Computed values

r2SCAN meta-GGA gives Ca2YSbO6 in P21/c a volume of 13.1 Å³ per atom.

r2SCAN meta-GGA predicts that α-S3Sm2 has a volume of 22.9 Å³ per atom.

r2SCAN+rVV10 predicts that monoclinic AsCuO4 in C2/c, #15 has a volume of 13.0 Å³ per atom.

r2SCAN meta-GGA predicts that Ba2AuCd5 in Amm2 has a volume of 28.6 Å³ per atom.

r2SCAN meta-GGA gives TaAu3 in P4/nmm a volume of 17.6 Å³ per atom.

HSE06 hybrid DFT gives tetragonal Ba4Bi2O in I4mm, #107 a volume of 37.7 Å³ per atom.

HSE06 hybrid DFT gives tetragonal Cu3GaS4 in I-42m, #121 a volume of 18.4 Å³ per atom.

rev-vdW-DF2 gives triclinic C4F6Hg in P-1, #2 a volume of 14.6 Å³ per atom. Experimentally, it has a volume of 13.73 Å³/atom (110 K, diffraction).

r2SCAN meta-GGA predicts that monoclinic CeCu2K2S4 in C2/m, #12 has a volume of 22.5 Å³ per atom.

r2SCAN+rVV10 gives alpha-AlF6Na3 a volume of 11.2 Å³ per atom. When AlF6Na3 (P21/c) is measured, the volume is 11.79 Å³/atom (295 K, diffraction).

r2SCAN meta-GGA predicts that G-phase Co16Ge7Nb6 has a volume of 12.7 Å³ per atom.

r2SCAN meta-GGA gives orthorhombic Cu4STe5 in Pmmn, #59 a volume of 23.4 Å³ per atom.